Simulation summary

O5Si2Sn in No. 15
functional: r2SCAN meta-GGA
volume: 13.9 Å³ per atom

Al2Pa in No. 227
functional: r2SCAN meta-GGA
volume: 19.6 Å³ per atom

PbSe3Si in No. 14
functional: r²SCAN+rVV10
volume: 27.9 Å³ per atom

NaNd2RuO6 in P21/c
functional: r2SCAN meta-GGA
volume: 12.9 Å³ per atom
experimental value: volume = 12.79 Å³/atom (diffraction)